Calculated properties

Compound, Space group, System, Functional, Remark, Volume [Å3/atom], experimental value
triclinic CuAu2, "P-1, no. 2", -, PET-MAD-S 1.6 (machine-learned potential), -, 15.8, -
trigonal KNaSeS, "P3m1, no. 156", -, PET-MAD-S 1.6 (machine-learned potential), -, 28.6, -
rhombohedral VCaO2, "R-3m, no. 166", -, HSEsol, not the ground state, 11.3, -
monoclinic Ga2Cu2STe3, "C2, no. 5", -, r²SCAN, -, 24.9, -
trigonal Sr3S2Se, "P-3m1, no. 164", -, WC, -, 27.7, -
rhombohedral CuIrBa2, "R3m, no. 160", +1.5% (0001) biaxial strain, LDA, -, 32.7, -
monoclinic In2Tl3Cl2Br3, "Cm, no. 8", -2.4% (001) biaxial strain, LDA, -, 31.4, -
monoclinic SnGeSi, "C2/m, no. 12", -2.4% (100) biaxial strain, GFN1-xTB (tight binding), -, 25.0, -
SrMgAu2Si2, P-3m1, -, r2SCAN+SOC, -, 20.2, -
Fe8Co2SnGe, I4/mmm, -, HSE06, -, 13.3, -
monoclinic Al3GaAs2PSb, "Pm, no. 6", -, M06-SX, -, 23.4, -
CoSn2, Fm-3m, +1% biaxial strain in the (001) plane, HSE06, -, 19.2, unstrained CoSn2 (I4/mcm): volume = 18.42 Å³/atom (diffraction)
tetragonal CuPd2Sc, "I4/mmm, no. 139", -, r2SCAN+SOC, -, 15.2, -
Cd4Hg2Se2TeS3, C2, at 2 GPa, HSE06, -, 27.3, -
tetragonal ZrBaO3, "I4/mcm, no. 140", -, SevenNet-l3i5+D3(BJ) (machine-learned potential), -, 15.1, ZrBaO3 (Pm-3m): volume = 14.73 Å³/atom (diffraction)
trigonal Nb3ZrC2P2, "P3m1, no. 156", -, r²SCAN, -, 14.1, -